DFT results

Experimentally, NaFeO2 (Pna21) has a = 5.672, b = 7.136, c = 5.377 Å (diffraction, on the paper's own axes).
Q: What does r²SCAN0 give for β-sodium ferrite?
A: The unit cell dimension a is 5.665 Å, the lattice constant b is 7.069 Å and the c is 5.341 Å.

When FeGa3 (P42/mnm) is measured, a = 6.267, c = 6.56 Å (tetragonal, powder XRD).
Task: estimate the r²SCAN+D3 result for FeGa₃ (iron trigallide) (space group P4₂/mnm).
Answer: unit cell dimension a 6.161 Å and c 6.454 Å

When ScAlO3 (Pnma) is measured, a = 5.231, b = 7.2, c = 4.936 Å (293 K, diffraction, on the paper's own axes).
Q: What does hybrid DFT (HSE06) give for scandium aluminate perovskite?
A: The unit cell dimension a is 5.213 Å, the lattice constant b is 7.205 Å and the c is 4.924 Å.

In the lab, Rh2MnSn (Fm-3m) shows a = 6.252 Å (L21, 298 K).
Q: What does SCAN give for Heusler Rh2MnSn (space group Fm-3m)?
A: The unit cell dimension a is 6.235 Å.

As measured, FeOCl (Pmmn) has a = 3.302, b = 3.78, c = 7.917 Å (diffraction, on the paper's own axes).
Task: estimate the optB88-vdW result for FeOCl (iron oxychloride) (space group Pmmn).
Answer: unit cell dimension a 3.372 Å, lattice constant b 3.666 Å and c 7.852 Å

In the lab, SbI3 (R-3) shows a = 7.47 Å (hR8).
Task: estimate the r²SCAN+D3 result for trigonal antimony triiodide.
Answer: unit cell dimension a 7.452 Å and c 20.821 Å

Measurements on CsF (Fm-3m) find a = 6.01 Å (rock-salt, 298 K).
Q: What does PBE0 give for B1 cesium fluoride?
A: The unit cell dimension a is 6.066 Å.

Experimentally, Hf3Si2 (P4/mbm) has a = 6.988, c = 3.675 Å (X-ray diffraction).
Q: What does revTPSS give for Hf₃Si₂ (space group P4/mbm)?
A: The unit cell dimension a is 6.986 Å and the c is 3.607 Å.